First-principles data

r2SCAN meta-GGA predicts that La2NF [R-3m] has a calculated band gap Eg of 0.00 eV.
HSE06 hybrid DFT gives C15H11NS [Cmc21] a calculated band gap Eg of 3.28 eV.
HSE06 hybrid DFT predicts that K2AlCl4F [P4/mmm] has a calculated band gap Eg of 6.28 eV.
HSE06 hybrid DFT predicts that Ba2Cm(BO3)2Cl [P21/m] has a calculated band gap Eg of 5.13 eV.
r2SCAN meta-GGA predicts that MgCrVS4 [Imma] has a calculated band gap Eg of 0.10 eV.
HSE06 hybrid DFT gives CuZnP [R3m] a calculated band gap Eg of 0.16 eV.
r²SCAN+rVV10 predicts that Te2BrCl [C2/m] has a calculated band gap Eg of 0.96 eV.
r2SCAN meta-GGA gives Zr2CSe MAX phase [P63/mmc] a calculated band gap Eg of 0.00 eV. When it is measured, the band gap is 0 eV (211 MAX phase, hexagonal, metallic, no gap).
r²SCAN+rVV10 predicts that Gd2PoS2 [P-3m1] has a calculated band gap Eg of 1.67 eV.
r²SCAN+rVV10 gives La4BiTe2S [P2/m] a calculated band gap Eg of 0.00 eV.
HSE06 hybrid DFT predicts that GeBr2 [Cmce] has a calculated band gap Eg of 2.85 eV.
HSE06 hybrid DFT predicts that Ca2SnO2S2 [C2/m] has a calculated band gap Eg of 3.41 eV.